Computed values

MgYPd, (001) film, about 13 Å thick (on the ordered crystal's own axes), with Lu for the outermost Y by HSE06 hybrid DFT => density of states N(E) averaged over approximately E_F ± 0.2 eV 0.558 states/eV per atom
TiNiSi-type LaPdSn, (001)-oriented surface, 7.9 Å film by r2SCAN meta-GGA => mean NN distance 2.775 Å, height difference between the highest and lowest nuclei in the film 6.635 Å, closest atom–atom distance 2.652 Å
TiAl5 in #12, (010)-oriented surface, 17.1 Å film by r2SCAN meta-GGA => density of states N(E) averaged over approximately E_F ± 0.2 eV 0.527 states/eV per atom
TlSbP2S6 in P21 by HSE06 hybrid DFT => calculated maximum bandgap in the neighbourhood of the Fermi energy 2.873 eV, calculated occupied-unoccupied gap 2.873 eV; vs experiment: band gap 2.34 eV (powder, diffuse reflectance)
HfTi4N5 in #71 by DFT (PBEsol) => lowest zone-centre optic mode frequency (negative when imaginary) 147.0 cm^-1
SrNb5O8 in P4/m, neutral B interstitial, 28-atom cell by r2SCAN meta-GGA => density of states N(E) averaged over approximately E_F ± 0.4 eV 0.181 states/eV per atom
HfTiSnS6 in #156, neutral hafnium vacancy defect, 36-atom cell by optB88-vdW (remark: doubtful: the moment doesn't fit the electron count, so bands are partly filled on this k-mesh) => total spin magnetic moment of the cell 0.669 μB, highest spin magnetic moment among all atomic sites 0.109 μB
Ag4CuZn5 in #123, (110)-oriented surface, 8.3 Å film by vdW-DF-C09 => work function Φ 4.2 eV
AgCuNiSn in Ama2, (010) surface, 8.9 Å film by MACE-MPA-0 (machine-learned potential) => surface energy γ 0.7 J/m2
TiSi3O8 in #71 by r2SCAN meta-GGA => average distance between Si and its 6 nearest neighbours 1.800 Å
Si8C7Ge in #216, phosphorus replacing carbon (site 2 of 2), 1 in 28 by rMS-RPBEl (remark: doubtful: the moment doesn't fit the electron count, so bands are partly filled on this k-mesh) => total spin magnetic moment of the cell 0.750 μB, highest spin magnetic moment among all atomic sites 0.006 μB
3R beta-CuCNS in #160, tellurium replacing copper, 1 in 8 by r²SCAN+rVV10 (remark: doubtful: differences from other cells or methods may come from unequal k-meshes, smearings or other settings) => highest spin magnetic moment among all atomic sites 0.224 μB
Nb8Fe2PdSb4 in C2, Ti substituting for Nb, 1 in 16 by r2SCAN meta-GGA => ΔE_sub -0.5 eV
PbSnS2, (10-10) film, about 8 Å thick ({211} on the underlying cubic axes), with Sr for the outermost Pb by r2SCAN meta-GGA => calculated lowest direct bandgap 0.759 eV
Mn3Co3Si2 in R3m, (11-20) surface, 3.9 Å film by HSE06 hybrid DFT => density of states N(E) averaged over approximately E_F ± 0.2 eV 0.228 states/eV per atom, highest spin magnetic moment among all atomic sites 4.251 μB
Rb2PdH2 in I4/mmm, (001) surface, 6.3 Å film by AM05 => calculated band gap 1.2 eV
HfVO4 in #109 by TPSS => density of states N(E) averaged over approximately E_F ± 0.4 eV 0.362 states/eV per atom, spin polarisation in the vicinity of the Fermi level 99.36 %, highest spin magnetic moment among all atomic sites 1.003 μB
Sc3InGaN5 in #160, neutral nitrogen vacancy defect (site 4 of 5), 40-atom cell by HSE06 hybrid DFT => calculated maximum bandgap in the neighbourhood of the Fermi energy 0.618 eV, calculated occupied-unoccupied gap 0.000 eV
AgZn4 in #71, (001)-oriented surface, 13.6 Å film by MGGAC => density of states N(E) averaged over approximately E_F ± 0.2 eV 0.286 states/eV per atom
Sc4AuGa3 in P4/mmm, (110) surface, 7.1 Å film by r²SCAN+D3(BJ)-ATM => calculated band gap 0.0 eV
Fe2AsPSe2 in #4 by MACE-MPA-0 (machine-learned potential) => bulk modulus B 136 GPa
Sc5Bi in Cmmm, (010) surface, 20.9 Å film by DFT (PBEsol) => density of states N(E) averaged over approximately E_F ± 0.2 eV 1.911 states/eV per atom
3C-SiC in F-43m, V substituting for Si, 6.25% V by DFT-LDA (remark: doubtful: the moment doesn't fit the electron count, so bands are partly filled on this k-mesh) => total spin magnetic moment of the cell 0.778 μB, highest spin magnetic moment among all atomic sites 0.629 μB
TiBi2 in #140, (101)-oriented surface, 6.7 Å film by MVS => density of states N(E) averaged over approximately E_F ± 0.2 eV 0.642 states/eV per atom